Simulation summary

At the DFT-PBE level, Zn5S2Se2Te in R3m, rhombohedral shows a volume of 23.3 Å³/atom.
At the DFT-PBE level, ordered Cd0.5Zn0.5O in P-4m2, tetragonal (uniaxial [100] strain of +0.75%) shows a volume of 14.4 Å³/atom.
According to DFT-PBEsol, MgScS2I in I-4m2, tetragonal (biaxial ε∥ = -1.5%, (001) plane) has a volume of 25.8 Å³/atom.
According to DFT (LDA), FeCoNi2 in C2/m, monoclinic has a volume of 10.2 Å³/atom.
At the SevenNet-l3i5 (machine-learned potential) level, ordered RuGe0.25Si0.75 in P21, monoclinic (at 10 gigapascals) shows a volume of 13.0 Å³/atom.
At the PET-OMat-S (machine-learned potential) level, Mg2Re2O7 in Fd-3m shows a volume of 11.8 Å³/atom.
At the DFT-PBE level, Cu3TaSe2S2 in Cmm2, orthorhombic shows a volume of 22.4 Å³/atom.
According to DFT (LDA), CaMgAsI in Pmm2, orthorhombic has a volume of 34.3 Å³/atom.
At the DFT (LDA) level, β-lithium phosphate in Pmn21, orthorhombic shows a volume of 9.3 Å³/atom. Experiment gives it a volume of 9.72 Å³/atom (diffraction).
According to revPBE, tetragonal WO3 in P4/ncc has a volume of 14.6 Å³/atom. Experimentally, it has a volume of 13.74 Å³/atom (diffraction).
At the MACE-MPA-0 (machine-learned potential) level, AgInCr4Se8 in F-43m (-2.25% biaxial strain in the (111) plane) shows a volume of 22.2 Å³/atom.
At the r2SCAN+rVV10 level, GeSSe in P3m1 shows a volume of 21.3 Å³/atom.
According to DFT-PBE, ordered Sn0.5Si0.5O2 in F-43m, cubic has a volume of 22.8 Å³/atom.
According to DFT-PBEsol, Hf4PtCd in C2/m, monoclinic has a volume of 19.9 Å³/atom.
At the rVV10 level, SnO (tin monoxide) in Pmn21, orthorhombic (biaxial ε∥ = +2.4%, (010) plane) shows a volume of 20.4 Å³/atom. In the lab, unstrained SnO (P4/nmm) shows a volume of 18.13 Å³/atom (296 K, diffraction).
According to DFT-PBEsol, ScIn2YN4 in P3m1, trigonal (biaxial ε∥ = +1.5%, (11-20) plane) has a volume of 15.7 Å³/atom.
At the PET-MAD-S 1.6 (machine-learned potential) level, Ge9C in Cm, monoclinic shows a volume of 20.3 Å³/atom.
According to DFT-PBE, ZrTi3Si2Ge2 in Pm, monoclinic (at 12 gigapascals) has a volume of 15.1 Å³/atom.
At the PET-OMat-S (machine-learned potential) level, La2YLuO6 in Pm, monoclinic (biaxial ε∥ = -0.8%, (100) plane) shows a volume of 14.8 Å³/atom.
According to MACE-MPA-0 (machine-learned potential), GaB12C2 in R-3m (-1.2% uniaxial strain along [0001]) has a volume of 7.7 Å³/atom.
According to r2SCAN+D3(BJ), As2AlB3N6 in P3m1, trigonal (at 4 gigapascals) has a volume of 10.0 Å³/atom.
According to EAM (force field), Fe2Pt3PdNi2 in Pmm2, orthorhombic (uniaxial [001] strain of -0.8%) has a volume of 12.8 Å³/atom.
According to PET-OMAD-S+D3(BJ) (machine-learned potential), Sc2GaAl3N6 in Cm, monoclinic (biaxial ε∥ = -2%, (100) plane) has a volume of 9.0 Å³/atom.
According to DFT-r2SCAN, Sn4C3Ge in P-4m2, tetragonal has a volume of 18.8 Å³/atom.